Computed values

When monoclinic GeSi5 (C2/m) is calculated with DFT (PBEsol), the minimum first-shell distance around Ge is 2.383 angstrom and the distance from germanium to the furthest atom in its first coordination sphere is 2.411 angstrom.

We ran SevenNet-0 (machine-learned potential) on hexagonal MoP (P-6m2) and found that its mean atomic volume is 15 Å3/atom. As measured, it has a volume of 14.35 Å³/atom (diffraction).

We ran MACE-MPA-0 (machine-learned potential) on hexagonal Mo3W2N5 (P-6m2) and found that its formation energy from the elements is -0.3 eV atom⁻¹.

We ran DFT (PBEsol) on trigonal Zn2CdS3 (P3m1) (-1.6% biaxial strain in the (0001) plane) and found that its length of lattice vector a is 3.822 angstrom, its unit cell dimension c is 19.51 angstrom, its crystallographic density Dx is 4.567 g/cm³, its average nearest-neighbor distance is 2.340 angstrom, its minimum first-shell distance around S is 2.302 angstrom and its distance from sulfur to the furthest atom in its first coordination sphere is 2.500 angstrom.

When monoclinic Mn4Sr5CO13 (Pm) is calculated with PBE+U, the mean atomic volume is 13 Å3/atom.

We ran r2SCAN meta-GGA on rutile IrO2 (remark: without LO-TO splitting) and found that its highest phonon wavenumber at q = 0 (without LO–TO splitting) is 755 cm⁻¹. As measured, it has a highest zone-centre phonon of 752 cm⁻¹ (rutile, A1g, highest of Raman-active modes only, Raman scattering).

We ran MACE-MPA-0 (machine-learned potential) on hexagonal PdCo (P-6m2) (+1.5% uniaxial strain along [0001]) (remark: without LO-TO splitting) and found that its highest phonon wavenumber at q = 0 (without LO–TO splitting) is 212 cm⁻¹.

We ran PET-OMat-S (machine-learned potential) on rhombohedral Mo6NdTe8 (R-3) and found that its lowest optical phonon frequency at Γ (imaginary shown as negative) is 33.02 cm⁻¹.

When cubic ZrBaO3 (-1% biaxial strain in the (111) plane) is calculated with DFT (PBE), the length of lattice vector a is 4.206 angstrom, the crystallographic density Dx is 6.172 g/cm³, the average nearest-neighbor distance is 2.274 angstrom, the minimum first-shell distance around Zr is 2.103 angstrom, the distance from zirconium to the furthest atom in its first coordination sphere is 2.103 angstrom and the strain along the (111) plane normal is 0.719 %. Measurements on unstrained ZrBaO3 (cubic perovskite, Pm-3m) find a = 4.193 Å and a density of 6.23 g/cm³ (theoretical density).

We ran DFT (PBEsol) on orthorhombic Ni3IrRu4 (Fmm2) (-2% biaxial strain in the (010) plane) and found that its distance from iridium to the furthest atom in its first coordination sphere is 2.601 angstrom and its strain along the (010) plane normal is 1.659 %.

We ran DFT (PBEsol) on tetragonal VBe12 (I4/mmm) (-1% biaxial strain in the (001) plane) and found that its average DOS within approximately ±0.4 eV of the Fermi level is 0.231 states/eV per atom, its spin polarization ratio near the Fermi energy is -1.82 %, its largest local magnetic moment (spin contribution) is 0.209 μB, its strain energy per atom is 1.902 meV/atom and its mean in-plane stress σ∥ (positive = tensile) is -3.476 GPa.

We ran PET-OMat-S (machine-learned potential) on ScB12 (Fm-3m) and found that its formation energy from the elements is -0.2 eV atom⁻¹.

When hexagonal ZrC (P6_3/mmc) (started as P63/mmc) is calculated with PET-OMat-S (machine-learned potential), the formation energy from the elements is -0.7 eV atom⁻¹. Experiment gives ZrC (fcc metal sublattice, Fm-3m) a formation enthalpy of -197 kJ/mol (298 K).

We ran DFT-LDA on AgSn2As2 (R-3m) and found that its mean atomic volume is 23 Å3/atom.

We ran DFT (PBEsol) on MoB-type WB (+0.8% biaxial strain in the (001) plane) and found that its average DOS within approximately ±0.2 eV of the Fermi level is 0.299 states/eV per atom, its strain energy per atom is 2.412 meV/atom and its mean in-plane stress σ∥ (positive = tensile) is 4.911 GPa.

When BaAl2 (P4/nmm) is calculated with DFT (PBEsol), the theoretical band gap is 0.0 eV.